[r2SCAN+U] Mn₉Sm₇O₂₈ (Pm, monoclinic), temperature: 300 (remark: without scattering by spins): largest eigenvalue of κ_lat (r2SCAN+U, phonon BTE, T = 300 K) = 2.03 W m⁻¹ K⁻¹, average lattice thermal conductivity of the isotopically pure crystal at 300 K (BTE, r2SCAN+U) = 1.86 W m⁻¹ K⁻¹, r2SCAN+U phonon thermal conductivity in the a direction at 300 K from Boltzmann transport theory = 1.92 W m⁻¹ K⁻¹, lattice thermal conductivity along the b axis at 300 K (BTE, r2SCAN+U) = 1.81 W m⁻¹ K⁻¹, lattice thermal conductivity along the c axis at 300 K (BTE, r2SCAN+U) = 1.82 W m⁻¹ K⁻¹
[r2SCAN+rVV10] Ru₈Zn₃Te₁₉ (Cmc2₁, orthorhombic): ρ_calc = 8.04 g/cm³, E_hull (compound itself excluded from the hull) = 40 meV atom⁻¹, cohesive energy of the solid = 3.94 eV/atom
[hybrid DFT (HSE06)] Ta₂O₅ (Pmmn, orthorhombic): phonon thermal conductivity along a at 300 K from the BTE with HSE06 force constants = 11.47 W m⁻¹ K⁻¹, bb component of the lattice thermal conductivity tensor at 300 K (BTE with HSE06 force constants) = 6.02 W m⁻¹ K⁻¹, phonon thermal conductivity along c at 300 K from Boltzmann transport calculations with the HSE06 hybrid functional = 18.96 W m⁻¹ K⁻¹, cutoff MFP giving half of the total lattice thermal conductivity at 300 K by the BTE with the HSE06 hybrid functional = 17.9 nm, isotropic average of κ_l at 300 K in the absence of isotopic disorder (HSE06 Boltzmann transport calculation) = 12.17 W m⁻¹ K⁻¹, four-phonon scattering fraction for heat-carrying phonons at 300 K (BTE, HSE06) = 9.0 % [lab value: Ta2O5 (phase not stated): thermal conductivity 0.12 W/(m K) (cross-plane, 0.5-2.0 um sputtered film on silicon), thermal conductivity 0.2 W/(m K) (thin film coating, photothermal displacement)]
[DFT (r2SCAN)] Be₂SeS (I4̄2d, tetragonal), carriers: holes, per-atom: 0.1: superconducting T_c at 0.1 holes/atom (r2SCAN) = 7.4 K, superconducting T_c from an anisotropic r2SCAN calculation at a hole concentration of 0.1 per atom = 7.3 K, r2SCAN electron-phonon coupling constant λ at a doping of 0.1 holes per atom = 0.63, Allen–Dynes log-average phonon frequency (0.1 holes/atom, r2SCAN) = 27.5 meV
[hybrid DFT (HSE06)] GeSi₇O₁₆ (P3₁21, trigonal): calculated band gap E_g = 7.30 eV
[hybrid DFT (HSE06)] PdNiNa₄C₁₂ (P4/mmm, tetragonal): calculated band gap E_g = 2.57 eV
[hybrid DFT (HSE06)] Ga₄As₃P (P4̄3m, cubic): calculated E_g^dir = 1.61 eV, calculated SOC-corrected band gap = 1.51 eV, ρ_calc = 4.99 g/cm³, E_hull (compound itself excluded from the hull) = 7 meV atom⁻¹ [lab value: Ga4As3P (alloy, F-43m): band gap 1.72 eV (film, photoluminescence)]
[r2SCAN+rVV10] Ba3MgTe2S3 (P-62m), (10-10) surface: E_vac − E_F = 3.65 eV
[DFT (r2SCAN)] AlBN₂ (P4̄m2, tetragonal), temperature: 300, grain: 20: lattice contribution to the c-axis thermal conductivity at 300 K from Boltzmann transport theory at the r2SCAN level = 76.68 W m⁻¹ K⁻¹
[DFT (r2SCAN)] AlZnSbTe (I2₁2₁2₁, orthorhombic): ρ_calc = 4.87 g/cm³, cohesive energy of the solid = 2.85 eV/atom
[DFT (r2SCAN)] CdCsSb(001) (P4/nmm, tetragonal): E_vac − E_F = 1.57 eV
[DFT (r2SCAN)] HgAs₂ (P4₁2₁2, tetragonal): modulus of rigidity (G) = 22 GPa, elastic modulus (E) = 56 GPa
[DFT (r2SCAN)] Sn₅InTe₄ (I4/mmm, tetragonal): enthalpy of formation = -0.16 eV/atom
[r2SCAN, for the best-conducting or the mean polarisation] GaMo₂Nb (P4₂/mmc, tetragonal) (remark: above a zero of ε1 at 0.65 eV that is too damped to count): ħω_p of the lowest plasmon (most conductive polarisation or polarisation average) = 20.93 eV
[r2SCAN, at 300 K with vibrations] CoReY (Imma, orthorhombic): r2SCAN volume at 300 K including vibrational effects = 17.42 Å3/atom
[DFT (r2SCAN)] TaO(AsO4) (Pnma), (100) surface: E_vac − E_VBM = 8.98 eV